DFT results

With r²SCAN+U, we obtain for monoclinic YNiNbO5 (yttrium nickel niobium oxide) (space group Pc, monoclinic) a calculated band gap of 2.19 eV.

With r2SCAN, we obtain for SrSc2IrO6 (space group P21) a calculated least direct gap of 0.37 eV.

Calculations on tetragonal intermetallic Mn4CoAu (space group P4_2/mmc, tetragonal) with r2SCAN yield a formation energy of -0.19 eV per atom.

With r2SCAN, we obtain for tetragonal Sr2LaSi (strontium lanthanum silicide) (space group I4/mmm, tetragonal) a net magnetic moment of 0.00 μB per atom.

Calculations on AlTiS3 (space group C2/m) with r²SCAN+rVV10 yield a largest atomic moment of 0.59 μB, a magnetisation of 0.00 T and a size of the spin polarisation at Fermi level of 0.00 %.

Calculations on Sn2GeO4 (space group Pc) with r²SCAN+rVV10 yield a calculated band gap of 1.16 eV.

With r²SCAN+rVV10, we obtain for monoclinic CaLa2IrO6 (calcium lanthanum iridium oxide) (space group P2_1/c, monoclinic) a volume of 13.6 Å³ per atom.

With r2SCAN, we obtain for triclinic Cu3RuO5 (copper ruthenium oxide) (space group P-1, triclinic) a largest atomic moment of 1.10 μB, a magnetisation of 0.00 T and a size of the spin polarisation at Fermi level of 0.00 %.

Calculations on Au2Sc2SnS4 (space group P-3m1) with r²SCAN+rVV10 yield a calculated band gap of 0.00 eV.

Calculations on K2Ba(O2)2 (space group I4/mmm) with DD-RSH-CAM with spin-orbit coupling yield a calculated excess of the least direct gap over the band gap by DD-RSH-CAM of 0.29 eV.

Calculations on monoclinic Cu2CoSbO5 (space group Cm, monoclinic) with r²SCAN+U+rVV10 (remark: the magnetic order is undecided) yield a net magnetic moment of 0.08 μB per atom.

Calculations on hexagonal intermetallic FeIr3 (space group P6_3/mmc, hexagonal) with LDA, by the generalised Bloch theorem yield a period of the spin spiral, by the generalised Bloch theorem of 8 Å.

Calculations on orthorhombic BaMg3O4 (barium magnesium oxide) (space group Pmn2_1, orthorhombic) with r2SCAN yield a net magnetic moment of 0.00 μB per atom.

With r2SCAN, we obtain for trigonal CaMg8Tc(CN2)10 (space group P-3m1, trigonal) a formation energy of -0.64 eV per atom.

With r2SCAN, we obtain for triclinic SrInO2(NO2) (space group P1, triclinic) a calculated band gap of 2.89 eV.

Calculations on Ir2SnSi (space group Pmmn) with r2SCAN yield a bulk modulus of 195 GPa.

With r2SCAN, we obtain for a (110)-oriented orthorhombic K2Mg2Al2(OH)F11 surface (space group P2_12_12_1, orthorhombic) a surface energy of 0.65 J/m².

Calculations on trigonal Cu2Pd3Te4 (copper palladium telluride) (space group P-3m1, trigonal) with r²SCAN+rVV10 yield a density of 8.58 g/cm³, an energy above competing phases of 27 meV/atom and a states at Fermi level of 0.37 per eV per atom.

Calculations on triclinic InBS3 (space group P-1, triclinic) with r²SCAN+rVV10 yield a formation energy of -0.59 eV per atom.

With r²SCAN+rVV10, we obtain for monoclinic intermetallic MgAg4Bi2 (space group C2/c, monoclinic) a net magnetic moment of 0.00 μB per atom.

Calculations on hexagonal TiMnGe (titanium manganese germanide) (space group P-62m, hexagonal) (j: 0.73, double counting: fixed, kelvin: 600) with PBEsol+DMFT at 600 K with J = 0.73 eV and a fixed double counting yield a magnetic ions' share of the states at the poorer edge of the gap by DMFT, taken as 0 if there is no gap or a wide band sets it of 0.00 %.

Calculations on tetragonal intermetallic NbCo2 (space group I4/mmm, tetragonal) with r²SCAN+rVV10 yield a volume of 13.3 Å³ per atom. Experimentally, NbCo2 (Fd-3m) has a volume of 12.95 Å³/atom (diffraction).

Calculations on trigonal Ni2MnO6 (nickel manganese oxide) (space group P-31m, trigonal) with r²SCAN+U+rVV10 yield a density of 4.98 g/cm³ and an energy above competing phases of 174 meV/atom.

With r²SCAN+rVV10, we obtain for orthorhombic VPt2Sb3 (vanadium platinum antimonide) (space group Imm2, orthorhombic) a largest atomic moment of 1.60 μB, a magnetisation of 0.02 T and a size of the spin polarisation at Fermi level of 6 %.